Simulation summary

compound, space group, case, functional, volume per atom [Å3/atom], lab value
Ba2OSe, P4/nmm, -, r²SCAN+rVV10, 29.1, -
zeta-Cu10Sb3, -, -, r²SCAN, 14.2, -
NaGaTe2, I4/mcm, -, HSE06, 29.0, -
La4ZnSe3, I4/mmm, -, r²SCAN+rVV10, 28.6, -
HgMnCl4, R-3m, -, r²SCAN+rVV10, 24.0, -
GaMo3Te3, P63/m, -, r²SCAN+rVV10, 24.1, -
InGa2N3, P63mc, spin-restricted, r²SCAN, 12.7, -
SrCd2P2, P-3m1, -, r²SCAN+rVV10, 23.6, -
Sr6Si2O, P21/c, -, r²SCAN, 31.5, -
Pd7Au, Fm-3m, -, r²SCAN, 15.3, -
HgCd2O3, C2/m, -, r²SCAN, 14.7, -
BiAlS3, Ama2, -, HSE06+D3, 24.3, -
Sr3Rh2Sn2, Pbcm, -, r²SCAN, 27.1, -
P4S4, P21/c, -, r²SCAN+rVV10, 23.0, P4S4 (C2/c): volume 23.57 Å³/atom (diffraction)
Na8Tl7Ni8InF48, P312, -, HSE06, 14.2, -
ZrTa2B6, P6/mmm, -, r²SCAN, 9.5, -
HgGaSbTe, R3m, -, r²SCAN+rVV10, 31.4, -
HoNi2Al5, Immm, -, r²SCAN, 16.0, -
SrCaSb, I4/mmm, -, r²SCAN+rVV10, 34.1, -
Mg3TeO6, R-3, -, r²SCAN+rVV10, 10.9, -
V64ZnAl31C32, P-6m2, -, r²SCAN, 11.8, -
orthorhombic antiperovskite Ba3GeO, -, -, r²SCAN+rVV10, 30.5, -
ordered Cd0.75Zn0.25S, P-43m, -, HSE06, 24.0, -
Nb5Te2, I4/mmm, -, r²SCAN+rVV10, 21.1, -